Computed values

We ran r2SCAN+U on tetragonal Mo1 O5 Zn4 [No. 131] (temperature: 300) (remark: without scattering by spins) and found that its lattice thermal conductivity in its best direction at 300 K by the Boltzmann equation in r2SCAN+U is 23.83 W/(m K), its mean lattice thermal conductivity with one isotope of each element at 300 K by the Boltzmann equation in r2SCAN+U is 24.53 W/(m K), its lattice thermal conductivity along a at 300 K by the Boltzmann equation in r2SCAN+U is 23.83 W/(m K), its lattice thermal conductivity along b at 300 K by the Boltzmann equation in r2SCAN+U is 23.83 W/(m K) and its lattice thermal conductivity along c at 300 K by the Boltzmann equation in r2SCAN+U is 19.77 W/(m K).
When rhombohedral Au1 Bi1 P2 S6 [No. 146] is calculated with r2SCAN, the energy of formation is -0.29 eV per atom.
When monoclinic Hf1 N1 Nb1 O1 S2 [No. 4] is calculated with r2SCAN, the energy of formation is -1.91 eV per atom.
We ran r2SCAN on tetragonal Cs2 Ge1 Pb1 [No. 122] and found that its net moment is 0.00 μB per atom.
Experiment gives InSb (F-43m) a density of 5.78 g/cm³ (300 K). Experiment gives InSb (zincblende, F-43m) a band gap of 0.18 eV (298 K). We ran HSE06 on wurtzite InSb and found that its calculated least direct gap is 0.30 eV, its density is 5.60 g/cm³ and its energy above competing phases is 9 meV/atom.
We ran r2SCAN+rVV10 on tetragonal Os1 Sb2 Ta8 W1 [No. 115] and found that its density is 16.31 g/cm³, its energy above competing phases is 81 meV/atom, its cohesive energy is 7.61 eV/atom and its states at Fermi level is 0.67 per eV per atom.
We ran r2SCAN, from the optical spectrum on monoclinic F2 O7 Ta1 W2 [No. 5] and found that its plasma energy of the free electrons is 3.40 eV.
When Ga2Ge2TeSe [R3m] is calculated with HSE06, the calculated band gap is 0.91 eV.
We ran HSE06 on tetragonal Ga2 Ge1 Se1 [No. 122] and found that its energy of formation is -0.35 eV per atom.
We ran r2SCAN on ZnGa2SiN4 [Pmn21] and found that its calculated band gap is 3.19 eV.
We ran Boltzmann equation in r2SCAN, with Zn's mass set to 9 on tetragonal Be1 Ge1 P4 Sn1 Zn1 [No. 82] (temperature: 300, mass of: Zn, mass: 9.0) and found that its mean lattice thermal conductivity at 300 K by the Boltzmann equation in r2SCAN, with one element's mass changed is 36.83 W/(m K), its lattice thermal conductivity in its best direction at 300 K by the Boltzmann equation in r2SCAN, with one element's mass changed is 38.17 W/(m K), its lattice thermal conductivity in its worst direction at 300 K by the Boltzmann equation in r2SCAN, with one element's mass changed is 34.15 W/(m K), its ratio of the best direction's lattice thermal conductivity to the worst's at 300 K by the Boltzmann equation in r2SCAN, with one element's mass changed is 1.12, its mean lattice thermal conductivity with one isotope of each element at 300 K by the Boltzmann equation in r2SCAN, with one element's mass changed is 43.23 W/(m K) and its mean width of the phonons, as a share of their frequency, at 300 K by the Boltzmann equation in r2SCAN, with one element's mass changed is 0.30 %.
When monoclinic F6 N1 O1 P1 [No. 4] is calculated with BSE on r2SCAN, the linear dichroism of the O K edge is 9.92 Mb and the depth of the O K edge's first peak under the conduction band by the Bethe-Salpeter equation is 8.0 eV.
We ran r2SCAN+U on MnFe2TiO6 [R3] and found that its largest atomic moment is 4.10 μB and its lead of parallel spins over the best other order is -142 meV per magnetic atom.
When tetragonal Be2 Te3 Zn1 [No. 119] (temperature: 300) is calculated with Boltzmann equation in PET-MAD, on a structure that the potential relaxed and DFT didn't, the mean lattice thermal conductivity at 300 K by the Boltzmann equation in a learned potential is 23.49 W/(m K), the lattice thermal conductivity in its best direction at 300 K by the Boltzmann equation in a learned potential is 26.21 W/(m K), the lattice thermal conductivity in its worst direction at 300 K by the Boltzmann equation in a learned potential is 18.06 W/(m K), the ratio of the best direction's lattice thermal conductivity to the worst's at 300 K by the Boltzmann equation in a learned potential is 1.45, the mean lattice thermal conductivity with one isotope of each element at 300 K by the Boltzmann equation in a learned potential is 26.09 W/(m K) and the mean width of the phonons, as a share of their frequency, at 300 K by the Boltzmann equation in a learned potential is 0.58 %.
Experiment gives In1 S1 (Pnnm) a smallest direct gap of 2.58 eV (orthorhombic, single crystal, 10 K, optical absorption). We ran r2SCAN on orthorhombic In1 S1 [No. 58] and found that its calculated least direct gap is 1.92 eV.
We ran r2SCAN on hexagonal Ag1 Si3 Y2 [No. 187] (spin-orbit: if heavy) and found that its logarithmic mean energy of the phonons that couple in r2SCAN, with any correction for spin-orbit coupling is 20.0 meV, its London penetration depth without defects in r2SCAN, with any correction for spin-orbit coupling is 51 nm, its coherence length without defects in r2SCAN, with any correction for spin-orbit coupling is 275 nm, its spread of the superconducting gap over the Fermi surface in r2SCAN, with any correction for spin-orbit coupling is 61 % and its product of λ and the phonons' mean square energy in r2SCAN, with any correction for spin-orbit coupling is 361 meV².
When BeB11C3 [Cm] is calculated with r2SCAN, the largest atomic moment is 0.22 μB, the magnetisation is 0.00 T and the lead of parallel spins over the best other order is -55 meV per magnetic atom.
When trigonal Al1 O6 Te1 Y1 [No. 149] is calculated with DD-r2SCANH with spin-orbit coupling, the calculated band gap is 7.05 eV.
When rhombohedral Bi1 In1 Si2 Te6 [No. 146] (temperature: 900, bands: hse06, carriers: electrons, doping: 19) is calculated with AMSET without the carriers' screening of phonons (r2SCAN's bands fitted to HSE06's, with spin-orbit coupling), the rate at which polar phonons scatter electrons in the pure crystal at 900 K is 184.9 per ps and the Seebeck coefficient with 10¹⁹ electrons per cm³ at 900 K by AMSET is -402 μV/K.
We ran r2SCAN+rVV10 on PdBi2 [I4/mmm] and found that its shear modulus is 17 GPa and its Young's modulus is 46 GPa.
When hexagonal Al1 Ga1 Y1 [No. 187] is calculated with r2SCAN, the volume is 21.4 Å³ per atom.
We ran r2SCAN on orthorhombic Ba2 Hf5 O18 Ra4 Ti1 [No. 38] (remark: without LO-TO splitting) and found that its top optical phonon is 721 cm⁻¹.
We ran r2SCAN on monoclinic F2 O3 Ti2 [No. 15] and found that its density is 3.90 g/cm³, its energy above competing phases is 8 meV/atom and its cohesive energy is 6.25 eV/atom.
We ran r2SCAN on Mo3AlC3 [Pm-3m] and found that its density is 7.56 g/cm³, its cohesive energy is 6.06 eV/atom and its states at Fermi level is 0.437 per eV per atom.
We ran r2SCAN+rVV10 on orthorhombic ordered Mg0.75Hg0.25Sb2 [No. 21] and found that its density is 5.56 g/cm³, its energy above competing phases is 53 meV/atom and its cohesive energy is 2.53 eV/atom.
We ran r2SCAN on YBiO4 [P2/c] and found that its energy of formation is -2.21 eV per atom.
We ran G0W0 from r2SCAN on tetragonal Os3 Ti4 [No. 139] (start: r²SCAN) and found that its lifetime of electrons at 2 eV by G0W0 is 9.1 fs, its inelastic mean free path of electrons at 2 eV by G0W0 is 2.3 nm, its lifetime of holes at 2 eV by G0W0 is 10.6 fs, its inelastic mean free path of holes at 2 eV by G0W0 is 3.6 nm and its inelastic mean free path of electrons at 5 eV by G0W0 is 0.9 nm.
We ran anisotropic Eliashberg theory in r2SCAN on Y6Al2C [Fm-3m] (spin-orbit: if heavy) and found that its superconducting temperature by anisotropic Eliashberg theory in r2SCAN, with any correction for spin-orbit coupling is 0.6 K.
We ran HSE06 on triclinic Ba1 K3 Sb4 Y1 Zr1 [No. 1] and found that its calculated least direct gap is 1.15 eV and its calculated band gap with spin-orbit coupling is 1.11 eV.
When the monoclinic ordered Hf0.5Zr0.5O2(102) surface [No. 4] is calculated with r2SCAN, the surface energy is 1.50 J/m².
We ran r2SCAN on trigonal In5 O2 Y1 [No. 164] and found that its volume is 22.6 Å³ per atom.
When beta-Ba2TiO4 (temperature: 300) is calculated with HSE06, the lattice thermal conductivity in its best direction at 300 K by the Boltzmann equation in HSE06 is 1.33 W/(m K), the mean lattice thermal conductivity with one isotope of each element at 300 K by the Boltzmann equation in HSE06 is 1.10 W/(m K), the share of the heat-carrying phonons' scattering that is by four-phonon collisions at 300 K by the Boltzmann equation in HSE06 is 14.3 %, the free path beyond which half of the heat is carried at 300 K by the Boltzmann equation in HSE06 is 10.7 nm, the lattice thermal conductivity along a at 300 K by the Boltzmann equation in HSE06 is 1.02 W/(m K) and the lattice thermal conductivity along b at 300 K by the Boltzmann equation in HSE06 is 1.33 W/(m K).